- hexagonal BN in P-6m2, No. 187, ε_[11-20] = +3%, uniaxial: LDA (remark: without LO-TO splitting) highest zone-center phonon 1355 cm-1 [experiment: unstrained BN (hexagonal, AA' stacking, P63/mmc): highest zone-centre phonon = 1366 cm⁻¹ (Raman spectroscopy)]